formula	symmetry	system	method	remark	highest optical phonon frequency at Γ [cm⁻¹]	lab value
Ti₃ZrSi₃Ge	Pm	-	PET-OMAD-S (machine-learned potential)	without LO-TO splitting	436	-
Al4PAs3	Pmm2	-	GFN1-xTB (tight binding)	without LO-TO splitting	404	-
ruthenium niobium nitride RuNb₂N₃	I4/mmm	-	MACE-MPA-0 (machine-learned potential)	doubtful: it relaxed to a cell whose proportions differ from the given one's by over 8%; without LO-TO splitting	465	-
bismuth sulfide (Bi₂S₃)	R-3m	-	optB88-vdW	without LO-TO splitting	253	-
MgCoO2	R-3m	-	PET-OMat-S (machine-learned potential)	without LO-TO splitting	542	-
Zn₃S₂Te	I-4m2	-4.5% biaxial strain in the (001) plane	LDA	without LO-TO splitting	357	-
gallium phosphide (GaP)	-	on the lattice of InP	PBE	without LO-TO splitting	250	unstrained GaP (zinc blende, F-43m): highest zone-centre phonon 367.3 cm⁻¹ (300 K, Raman scattering)
NbSSe	-	sheet	MACE-MPA-0 (machine-learned potential)	without LO-TO splitting	350	-